Simulation summary

FeThI<sub>5</sub>Br (P1) was studied in r2SCAN+U, where its formation energy equals -1.08 eV per atom.
Ti<sub>3</sub>Co<sub>5</sub>Ga<sub>2</sub>Al (P3m1) was studied in DFT-PBE, where its formation energy equals -0.54 eV per atom.
K<sub>2</sub>TaTlPo<sub>4</sub> (I-42m) was studied in DFT-HSE06, where its computed least direct gap equals 1.65 eV.
Within DFT-r2SCAN, Fe<sub>2</sub>RuSi (F-43m) is found to have a largest atomic moment of 2.92 μB, a magnetisation of 1.27 T, a size of the spin polarisation at Fermi level of 44 % and a lead of parallel spins over the best other order of 81 meV per magnetic atom. Measurements on Fe2RuSi (Fm-3m) find a saturation moment per atom of 1.218 μB (saturation magnetization at 5 K).
Within DFT-r2SCAN, B2 EuS is found to have a volume of 23.0 Å³ per atom. In the lab, EuS (Fm-3m) shows a volume of 26.58 Å³/atom (diffraction).
Ca<sub>2</sub>AlSbO<sub>6</sub> (R3) was studied in DFT-r2SCAN, where its volume equals 12.2 Å³ per atom.
Ni6SiAs2 (P-62m) was studied in DFT-PBE, where its bulk modulus equals 168 GPa.
Within DFT-PBE, Li<sub>2</sub>CdSiO<sub>4</sub> (Pmn2<sub>1</sub>) is found to have a computed band gap of 2.86 eV.
Within DFT-r2SCAN, SrNiH<sub>2</sub>O (P4/mmm) is found to have a density of 5.31 g/cm³, an energy above competing phases of 75 meV/atom and a cohesive energy of 3.96 eV/atom.
NaSnF<sub>3</sub> (R-3) was studied in DFT-HSE06, where its computed band gap equals 4.08 eV.
Mn<sub>4</sub>Ta<sub>2</sub>O<sub>9</sub> (P-3c1) was studied in DFT-r2SCAN, where its computed band gap equals 2.52 eV. Experiment gives it a band gap of 3.5 eV (powder, UV-vis diffuse reflectance).
manganese titanium molybdenum oxide (Mn2TiMoO6) (P1, #1) was studied in r2SCAN+U, where its density equals 5.14 g/cm³.
BaZn<sub>2</sub> (Imma) (compare: mixture) was studied in DFT (LDA), where its volume in LDA equals 23.13 Å³ per atom and its formation energy in LDA equals -0.195 eV per atom.
Rb<sub>3</sub>CuF<sub>5</sub> (P4/mbm) was studied in DFT-r2SCAN (remark: the magnetic order is undecided), where its largest atomic moment equals 0.76 μB, its magnetisation equals 0.07 T and its lead of parallel spins over the best other order equals 0.0 meV per magnetic atom.
Within DFT-HSE06, KMnHO (Cmce) is found to have a computed band gap of 3.06 eV.
Within DFT-HSE06, Tl<sub>3</sub>BS<sub>3</sub> (C2/c) is found to have a computed band gap of 2.19 eV.
CoO (P6<sub>3</sub>mc) was studied in r2SCAN+U, where its density equals 5.23 g/cm³ and its energy above competing phases equals -85 meV/atom. In the lab, CoO (halite, Fm-3m) shows a density of 6.45 g/cm³ (calculated from molar volume).
Cs2ThF6 (P-3) was studied in DFT-PBEsol, where its formation energy equals -3.53 eV per atom.
ArFeF4 (P21/c) was studied in r2SCAN+U, where its largest atomic moment equals 3.19 μB, its magnetisation equals 0.00 T and its lead of parallel spins over the best other order equals -16.9 meV per magnetic atom.
K<sub>3</sub>In<sub>2</sub>Br<sub>5</sub> (I4/mmm) was studied in r2SCAN+rVV10, where its density equals 3.54 g/cm³, its energy above competing phases equals 28 meV/atom and its cohesive energy equals 3.00 eV/atom.
Within DFT-r2SCAN, La<sub>3</sub>BN<sub>4</sub> (Pna2<sub>1</sub>) is found to have a computed band gap of 0.85 eV.
B<sub>2</sub>O<sub>3</sub> (P4<sub>1</sub>2<sub>1</sub>2) was studied in DFT-HSE06, where its computed least direct gap equals 7.85 eV and its density equals 1.63 g/cm³. In the lab, B2O3 (amorphous, vitreous) shows a density of 1.8766 g/cm³ (273 K).
YMn6AlGe5 (P-6m2) was studied in DFT-r2SCAN, where its density equals 6.80 g/cm³, its energy above competing phases equals 48 meV/atom, its cohesive energy equals 3.87 eV/atom and its states at Fermi level equals 0.48 per eV per atom.
Within DFT-HSE06, TlLu<sub>6</sub>Sc<sub>5</sub>O<sub>18</sub> (Cm) is found to have a formation energy of -3.41 eV per atom.
Within DFT-r2SCAN, AcTh<sub>2</sub>P<sub>2</sub> (I4<sub>1</sub>/amd) is found to have a volume of 30.4 Å³ per atom.
Mg<sub>3</sub>TeS<sub>2</sub> (Cmc2<sub>1</sub>) was studied in DFT-r2SCAN, where its density equals 2.83 g/cm³, its energy above competing phases equals 36 meV/atom and its cohesive energy equals 3.65 eV/atom.
Cs<sub>2</sub>CoCrS<sub>4</sub> (C2/m) was studied in r2SCAN+rVV10, where its volume equals 28.1 Å³ per atom.
Within DFT-PBE, Heusler Ru<sub>2</sub>TaGa is found to have a volume of 14.8 Å³ per atom.
K<sub>3</sub>Al<sub>2</sub>F<sub>9</sub> (R3m) was studied in DFT-r2SCAN, where its formation energy equals -3.56 eV per atom.
Within r2SCAN+rVV10, GdFe(NH<sub>2</sub>)<sub>6</sub> (R-3) is found to have a net magnetic moment of 0.60 μB per atom.
CoMn<sub>2</sub>TaO<sub>6</sub> (P1) was studied in DFT-r2SCAN, where its formation energy equals -2.21 eV per atom.
Within r2SCAN+U, Na<sub>2</sub>Ni<sub>3</sub>RuO<sub>8</sub> (P-1) (remark: the magnetic order is undecided) is found to have a largest atomic moment of 1.47 μB, a magnetisation of 0.29 T and a lead of parallel spins over the best other order of -9.5 meV per magnetic atom.